DFT results

ordered Mg₀.₂₅Zn₀.₇₅S (P4̄3m, No. 215), (111) biaxial strain, ε∥ = -1.5%, ε⊥ = 0
functional: HSE06@PBE
calculated Eg (direct): 3.478 eV
lab value: Mg0.25Zn0.75S (alloy, P63mc): band gap 3.95 eV (film, 300 K, optical transmission)

GeNV₃ (Cmcm, No. 63), at a pressure of 7.5 GPa
functional: r2SCAN
lattice parameter along the a axis: 2.994 Å
cell length b: 9.854 Å
c lattice constant: 7.682 Å
ρ_calc: 7.017 g cm⁻³
⟨dNN⟩: 2.081 Å
shortest center-to-vertex distance in the Ge coordination polyhedron: 2.513 Å

CoCO3 (R-3c), -1.5% uniaxial strain along [0001]
functional: CHGNet 0.3.0 (machine-learned potential)
elastic strain energy: 0.242 meV/atom
uniaxial stress σ (positive in tension): -0.594 GPa

ordered In₀.₅Al₀.₅Bi (Amm2, No. 38)
functional: PBEsol
N(E) within ~0.2 eV of EF: 0.361 states/eV per atom
mean magnitude of the group velocity on the Fermi surface: 9.644 10⁵ m/s
G_VRH: 24.82 GPa
Young's modulus E in the Hill approximation: 64.21 GPa
Poisson's ratio (Voigt–Reuss–Hill average): 0.293
polycrystalline longitudinal sound velocity: 3.153 km s⁻¹

bismuth telluride (C2/c, No. 15)
functional: HSEsol
calculated band-gap energy: 0.4 eV
lab value: Bi2Te3 (R-3m): band gap 0.15 eV (300 K)

indium monosulfide, nanosheet, ε_biax = -0.5% in plane
functional: LDA
electron band mass: 0.36 m0

Sr2HfTiO6 (P4/mmm)
functional: vdW-DF-cx
remark: doubtful: it includes the strain energy of another functional's geometry
formation enthalpy: -3.6 eV atom⁻¹

Co3IrSiGe (Pm)
functional: PBE
formation enthalpy: -0.3 eV atom⁻¹

Ag₃Ni (I4/mmm, No. 139)
functional: PBE
mean magnitude of the group velocity on the Fermi surface: 5.553 10⁵ m/s
intraband plasma frequency ωp (isotropic average): 5.347 eV
ab-plane unscreened plasma frequency: 5.251 eV
ħω_p,c: 5.534 eV
orientation-averaged ρλ product: 10.75 10⁻¹⁶ Ω m²
ab-plane ρ × λ: 11.27 10⁻¹⁶ Ω m²

smithsonite (ZnCO3) (R-3c), +3% biaxial strain in the (10-10) plane, other dimensions held
functional: HSE06@PBE
calculated band-gap energy: 5.2 eV

AlNb₅Ru₇Ti (Amm2, No. 38)
functional: r2SCAN
average volume per atom: 15 Å³/atom

HfO₄Sn (Cmmm, No. 65), ε_[010] = -1%, uniaxial
functional: PBE
average volume per atom: 13 Å³/atom